1. nickel(III) oxyhydroxide (NiO(OH)) (space group Pmn2$_{1}$, no. 31): r2SCAN+U+rVV10 formation energy per atom -1.02 eV per atom [lab value: NiO(OH) (phase not stated): formation enthalpy -391.2 kJ/mol (298 K)]
2. Rb2MgNiCl6 (space group P4/mmm): r2SCAN+rVV10 formation energy per atom -1.95 eV per atom
3. Fe$_{2}$Pb$_{3}$F$_{10}$ (space group Immm, no. 71): r²SCAN formation energy per atom -2.43 eV per atom
4. FeBaN$_{2}$ (space group Cmce, no. 64), non-spin-polarized: r²SCAN formation energy per atom -0.51 eV per atom
5. Re2RuOs (space group Imm2): r²SCAN formation energy per atom -0.09 eV per atom
6. tungstic oxide (WO$_{3}$) (space group P31c, no. 159): r2SCAN+D4 formation energy per atom -2.29 eV per atom [lab value: WO3 (P21/c): formation enthalpy -842.9 kJ/mol]
7. TiFe6Al6 (space group Immm): r²SCAN formation energy per atom -0.29 eV per atom
8. PtLa$_{2}$H$_{4}$O$_{2}$ (space group Cmce, no. 64): r²SCAN formation energy per atom -1.80 eV per atom
9. Cs7Co2Cl6F5 (space group P4/mmm): r²SCAN formation energy per atom -2.23 eV per atom
10. Cu$_{2}$Bi$_{2}$YO$_{4}$Se$_{2}$ (space group I4/mmm, no. 139): r2SCAN+rVV10 formation energy per atom -1.58 eV per atom
11. FeF4 (space group P21/c): r²SCAN formation energy per atom -2.19 eV per atom
12. BiGeTe3 (space group R-3): r2SCAN+D4 formation energy per atom -0.20 eV per atom